Calculated properties

With optB88-vdW, we obtain for Pb₃SiGe₄ (#38) a V/N of 30.9 Å³/atom.
With optPBE-vdW, we obtain for MgZn₂Se₃ (#119) a V/N of 24.9 Å³/atom.
Calculations on HfTi₃Mo₂Pt₂ (#107) (+2.4% biaxial strain in the (110) plane) with vdW-DF2 yield a V/N of 18.0 Å³/atom.
In the lab, YO2 (P21/c) shows a volume of 17.16 Å³/atom (diffraction). With DFT-r2SCAN, we obtain for YO₂ (#12) a V/N of 12.9 Å³/atom.
With DFT (LDA), we obtain for NaLiSnO₃ (#5) a V/N of 13.1 Å³/atom.
Calculations on Li2HgGeS2Se2 (C2) with DFT-r2SCAN yield a V/N of 22.9 Å³/atom.
With r2SCAN+rVV10, we obtain for NiCoS₂ (#115) (+1% uniaxial strain along [100]) a V/N of 16.3 Å³/atom.
With MACE-MPA-0 (machine-learned potential), we obtain for Sr4PbTe4Se (Cm) a V/N of 36.1 Å³/atom.